First-principles data

compound & space group & theory & atomic volume [A^3/atom] & experiment \\
\hline
perovskite lanthanum yttriate & - & GGA-PBEsol & 15.0 & - \\
CdHg2Zn2Se5 & Imm2 & LDA & 25.4 & - \\
tetragonal cobalt monoboride & I4$_{1}$/amd & GGA-PBEsol & 7.6 & CoB (Pnma): volume = 7.86 Å³/atom (diffraction) \\
NbRuN & P4/nmm & AM05 & 11.9 & - \\
delta-lithium aluminium oxide & - & GGA-PBEsol & 7.8 & LiAlO2 (P41212): volume = 10.52 Å³/atom (diffraction) \\
tetragonal NaLiCa$_{2}$Tl$_{2}$Sn$_{2}$ & P$\bar{4}$m2 & PET-MAD-S 1.6 (machine-learned potential) & 26.3 & - \\
tetragonal IrRh$_{4}$In$_{5}$ & P4/mmm & GGA-PBEsol & 16.3 & - \\
1T-VS2 & P-3m1 & rVV10 & 17.7 & - \\